DFT results

NaBiTe2 (space group R-3m) | MACE-MPA-0 (machine-learned potential) | volume 33.6 Å³/atom
NiSnF6 (space group R-3), at 5 GPa | LDA+U | largest spin moment on one atom 1.833 μB
ZrPtGe (space group F-43m), -4.5% (001) biaxial strain | DFT-r2SCAN | volume 18.8 Å³/atom; vs experiment: unstrained ZrPtGe (Pnma): volume = 16.91 Å³/atom (295 K, diffraction)
Cu4MnSe4 (space group I-42m), under 4 GPa | N12 | volume 17.8 Å³/atom
LuCoF6 (space group R-3) | DFT-PBEsol (remark: without LO-TO splitting) | highest zone-center phonon frequency 606 cm-1
Cs2Ag2HfSe3S (space group P1) | EV93 | mean electron effective mass 0.40 m_e
Hf2Pd (space group I4/mmm) | DFT (LDA) (remark: doubtful: the cell isn't fully relaxed) | density of states within about 0.2 eV of the Fermi level 1.565 states/eV per atom | mean Fermi velocity 2.556 10⁵ m/s
Y2ScAg3O6 (space group C2/m) | DFT-PBEsol | lowest optical phonon at the zone centre (negative if imaginary) 32.70 cm⁻¹ | mean electronic relative permittivity 5.465 | long-wavelength refractive index (mean over directions) 2.338
MoNbV4 (space group F-43m) | PET-OMat-S (machine-learned potential) | formation energy -0.05 eV/atom
NaLuTe2 (space group P-3m1) | BEEF-vdW | elastic constant C13 14.55 GPa | elastic constant C33 51.10 GPa | elastic constant C44 16.71 GPa | Poisson's ratio (Hill average) 0.241 | longitudinal speed of sound in a polycrystal 3.082 km/s | transverse speed of sound in a polycrystal 1.801 km/s
NaGdSe2 (space group R-3m) | MACE-MPA-0 (machine-learned potential) | lowest optical phonon at the zone centre (negative if imaginary) 107.2 cm⁻¹
LaRhP (space group I4_1md), -2.4% strain along the [110] axis, no transverse cell relaxation | DFT-PBEsol | lowest optical phonon at the zone centre (negative if imaginary) 88.74 cm⁻¹
LiCaRuGa3 (space group R3m), -1.5% biaxial strain in the (0001) plane | HISS+SOC | theoretical band gap 0.00 eV
TaRu2Ti (space group Fm-3m) | DFT-r2SCAN | volume 15.1 Å³/atom
La2Pt (space group I4/mcm) | DFT-PBEsol | resistivity times mean free path, ρλ (in the basal plane) 19.03 10⁻¹⁶ Ω m² | resistivity times mean free path, ρλ (along c) 12.92 10⁻¹⁶ Ω m² | Poisson's ratio (Hill average) 0.389 | longitudinal speed of sound in a polycrystal 2.856 km/s | transverse speed of sound in a polycrystal 1.219 km/s | elastic Debye temperature 135.2 K
CdZn5S4Se2 (space group P3m1), +4.5% shear, axes [0001] and [11-20] | DD-PBE0 | theoretical smallest direct gap 2.609 eV
HfNbSi2As2 (space group P4mm) | PET-OMat-S (machine-learned potential) (remark: without LO-TO splitting) | highest zone-center phonon frequency 341 cm-1
K2Li3I5 (space group C2/m), +3.6% shear strain between [001] and [010] | MACE-MPA-0+D3(BJ) (machine-learned potential) | energy relative to the unstrained cell 1.068 meV/atom | shear stress 0.288 GPa
Cs2Bi2O5 (space group P1), -2.25% strain along the [100] axis, no transverse cell relaxation | DFT-r2SCAN (remark: doubtful: this method may have relaxed the cell to another structure than the given one) | theoretical smallest direct gap 2.582 eV
Ta3In (space group P4/mmm), +0.8% strain applied along the [001] axis | PET-OMAD-S (machine-learned potential) | energy relative to the unstrained cell 0.520 meV/atom | uniaxial stress, positive in tension 1.119 GPa
FeNi7 (space group Fm-3m) | WC | net magnetic moment 0.91 μB/atom
Li2TaNbO6 (space group P1) | DFT-PBEsol | static dielectric constant 14.6
ScPtCu (space group I4mm) | DFT-PBEsol | volume 15.6 Å³/atom
Pb2HgSeTe2 (space group P1) | r2SCAN+rVV10 | hole mass (harmonic mean over directions) 0.357 m_e
HgZn2SeTe2 (space group Imm2), +1% uniaxial strain along [010], other dimensions held | Stillinger-Weber (force field) | energy relative to the unstrained cell 0.721 meV/atom | uniaxial stress, positive in tension 0.826 GPa
NbPdS2 (space group P-6m2) | PET-OMat-S (machine-learned potential) | elastic constant C44 18.37 GPa | Poisson's ratio (Hill average) 0.341 | longitudinal speed of sound in a polycrystal 4.874 km/s | transverse speed of sound in a polycrystal 2.394 km/s | elastic Debye temperature 303.3 K
Au2ZnSiS2Te2 (space group C2) | PET-OMat-S (machine-learned potential) | shear modulus (Hill average) 15.80 GPa | Young's modulus (Hill average) 41.50 GPa | Poisson's ratio (Hill average) 0.313 | longitudinal speed of sound in a polycrystal 3.075 km/s | transverse speed of sound in a polycrystal 1.603 km/s | elastic Debye temperature 177.5 K
MgLaLuSiO6 (space group R3) | DFT-r2SCAN | static dielectric constant 19.8
Zr2N (space group P42/mnm) | r2SCAN+SOC | volume 16.1 Å³/atom
ecandrewsite (ZnTiO3) | PET-MAD-S 1.6 (machine-learned potential) | mean lattice thermal conductivity at 300 K 5.580 W/(m K) | lattice thermal conductivity across the c axis at 300 K 5.681 W/(m K) | lattice thermal conductivity along the c axis at 300 K 5.379 W/(m K) | mean lattice thermal conductivity at 300 K with a single isotope of each element 5.631 W/(m K)
Sr2LaBiO6 (space group R-3) | HISS | theoretical band gap 4.86 eV
Fe3Co4Ga (space group P4/mmm) | DFT-r2SCAN (remark: without LO-TO splitting) | highest zone-center phonon frequency 307 cm-1